Calculated properties

r2SCANh run on germanium monoselenide (Pmn2₁, No. 31) finished: theoretical min. direct gap = 1.167 eV [lab value: GeSe (Pnma): smallest direct gap 1.15 eV (single crystal, room-temperature absorption)]